Er2Te4SO14 (P-1): calculated and measured properties

Volume. Calculations give 14.18 Å³/atom with DFT (r2SCAN). In the lab it is 14.03 Å³/atom (100 K, diffraction).